Simulation summary

1. NaGaTe2 (I4/mcm), on the lattice of NaInTe2: PBEsol Voigt–Reuss–Hill shear modulus 5.16 GPa, polycrystalline Young's modulus (Hill) 14.01 GPa, C11 21.61 GPa, C12 20.94 GPa, C13 1.48 GPa
2. ordered Ta1.5Nb0.5O5 (No. 6), -3.6% biaxial strain in the (001) plane: PET-OMAD-S (machine-learned potential) volume per atom 13 Å³ per atom
3. Li2TaNbO6 (No. 38), +0.75% biaxial strain in the (100) plane: PBEsol a-axis length 5.607 Å, lattice parameter b 6.611 Å, c-axis length 7.596 Å, ρ_calc 4.526 g cm⁻³, mean nearest-neighbor separation 1.900 Å, distance from niobium to the closest atom in its first coordination shell 1.779 Å
4. Fe6CoPd (Amm2): PBEsol net magnetization 2.2 Bohr magnetons per atom
5. MnNiSe2 (No. 166): MACE-MPA-0 (machine-learned potential) (remark: without LO-TO splitting) top zone-centre optical mode 173 cm-1
6. K2SnWO6 (No. 225): PBEsol average electron effective mass 0.34 m_0
7. Hg6STe5 (No. 8): Stillinger-Weber (force field) Voigt–Reuss–Hill shear modulus 15.15 GPa, polycrystalline Young's modulus (Hill) 40.90 GPa
8. ordered Cd0.5Zn0.5Te (No. 156): PBEsol formation energy from the elements -0.4 eV atom⁻¹
9. Cd3In2GeO8 (No. 8): SevenNet-0 (machine-learned potential) formation energy from the elements -1.4 eV atom⁻¹
10. TiNbCu4Al2 (No. 123): PBE ρ_calc 6.649 g cm⁻³, mean nearest-neighbor separation 2.614 Å, a-axis length 4.273 Å, c-axis length 6.139 Å, ⟨d⟩ from the Cu site to its 8 NNs 2.631 Å
11. Cu2Co3Ni3 (No. 115): PET-OMat-S (machine-learned potential) lowest zone-center optical phonon frequency (negative if imaginary) 138.0 cm-1
12. YSc2N3 (No. 164), +1% biaxial strain in the (0001) plane: PBEsol volume per atom 12 Å³ per atom
13. ScNiZn (No. 63): AM05 (remark: doubtful: it includes the strain energy of another functional's geometry) formation energy from the elements -0.5 eV atom⁻¹
14. alpha-cristobalite SiO2 (P41212): PBEsol (remark: without LO-TO splitting) top zone-centre optical mode 1180 cm-1 [experimental value: highest zone-centre phonon = 1196 cm⁻¹ (powder, infrared spectroscopy)]
15. HfV3O8 (No. 115): PBEsol ρ_calc 6.613 g cm⁻³, mean nearest-neighbor separation 1.912 Å, a-axis length 3.369 Å, c-axis length 10.16 Å
16. CrTiCN (No. 123), -3% uniaxial strain along [100]: LDA (remark: not the ground state) density of states within about 0.2 eV of the Fermi energy 0.842 states/eV per atom, Fermi-surface average of vF 3.134 10⁵ m/s, spin polarization near the Fermi level 36.96 %, largest atomic spin magnetic moment 1.068 μB, energy relative to the unstrained structure 9.558 meV/atom
17. monoclinic NiWO4, no spin: SCAN (remark: doubtful: it includes the strain energy of another functional's geometry) E − E(FM start) 1557 meV per Ni atom
18. Li7Ge2 (No. 65): AM05 density of states within about 0.4 eV of the Fermi energy 0.144 states/eV per atom
19. rhombohedral Sb (R-3m): PBE+D3(BJ) volume per atom 30 Å³ per atom [experimental value: volume = 29.99 Å³/atom (78 K, diffraction)]
20. KLi2BN2 (I4/mmm), +0.5% biaxial strain in the (110) plane: HSE06@PBE calculated E_gap 4.8 eV
21. LaSc2N3 (P-3m1): r²SCAN lowest zone-center optical phonon frequency (negative if imaginary) 80.24 cm-1
22. SbVSe4, freestanding sheet, on the lattice of SbNbSe4: PBEsol density of states within about 0.2 eV of the Fermi energy 0.662 states/eV per atom, spin polarization near the Fermi level 39.78 %, largest atomic spin magnetic moment 0.811 μB
23. Sr2HfZrO6 (No. 123): r²SCAN (remark: doubtful) hole effective mass (harmonic mean over directions) 1.294 m_0
24. NiFe (Pm-3m), at 5 GPa: PBE volume per atom 11 Å³ per atom [experimental value: NiFe (P4/mmm) at ambient pressure: volume = 11.49 Å³/atom (diffraction)]